DFT results

Within hybrid DFT (HSE06), Ge₄SPoTe₂ in Fmm2, No. 42 is found to have a theoretical VBM–CBM gap of 0.5 eV.

Y₄Ru₂Zn₂BC in P4/mmm, No. 123 (1 + 1 superlattice) was studied in DFT (r2SCAN), where its density ρ equals 6.044 g/cc, its average nearest-neighbor distance equals 2.402 angstrom, its a-axis length equals 7.087 angstrom, its unit-cell edge length c equals 3.891 angstrom, its mean C–neighbor distance (2 nearest neighbors) equals 1.945 angstrom and its mean B–neighbor distance (2 nearest neighbors) equals 1.945 angstrom.

Fe3Co2Ir2Cu in P4/mmm (2 + 2 superlattice) was studied in DFT (LDA) (remark: doubtful: it includes the strain energy of another functional's geometry), where its E_form equals 0.1 eV atom⁻¹.

Within DFT (PBEsol), V₄MoWMnFe in Pmm2, No. 25 (1 + 1 superlattice) is found to have an electronic density of states near the Fermi level (within about 0.4 eV) of 0.744 states/eV per atom.

Within MACE-MPA-0 (machine-learned potential), Mn₂FeGe in F4̄3m, No. 216 is found to have a bulk elastic modulus of 138 GPa.

LaTa₂Sn₂ in I4/mmm, No. 139 was studied in DFT (r2SCAN), where its a-axis length equals 4.252 angstrom, its unit-cell edge length c equals 13.31 angstrom, its density ρ equals 10.19 g/cc, its average nearest-neighbor distance equals 2.939 angstrom and its mean Ta–neighbor distance (8 nearest neighbors) equals 2.923 angstrom.

hexagonal tungsten carbide in P6̄m2, No. 187 was studied in DFT (PBEsol), where its electronic density of states near the Fermi level (within about 0.4 eV) equals 0.159 states/eV per atom.

barium disilicide in P6/mmm, No. 191 was studied in DFT (PBEsol), where its atomic volume equals 24 A^3/atom. As measured, BaSi2 (P6/mmm) has a volume of 26.87 Å³/atom (diffraction).

An isolated sheet of InGaSSe₂ (two layers, turned 180°, Se over In) was studied in HSE06+D3(BJ) (remark: doubtful: the run may have ended in a false, metastable or unconverged electronic or spin state), where its ionization potential (IP) equals 4.3 eV.

Within DFT (PBEsol), Ta₂WFe in P4/mmm, No. 123 is found to have an isotropic Young's modulus in the Voigt–Reuss–Hill (VRH) scheme of 222.8 GPa, a single-crystal elastic constant C11 of 375.0 GPa, a single-crystal elastic constant C12 of 191.6 GPa, a single-crystal elastic constant C13 of 168.6 GPa, a single-crystal elastic constant C33 of 413.3 GPa and a single-crystal elastic constant C44 of 72.47 GPa.

NiIn₂ in I4/mcm, No. 140 was studied in hybrid DFT (HSE06) (remark: doubtful: it includes the strain energy of another functional's geometry), where its E_form equals -0.2 eV atom⁻¹.

cadmium cyanamide in R3̄m, No. 166 was studied in DFT (PBEsol), where its atomic volume equals 13 A^3/atom. As measured, CdCN2 (R-3m) has a volume of 13.10 Å³/atom (diffraction).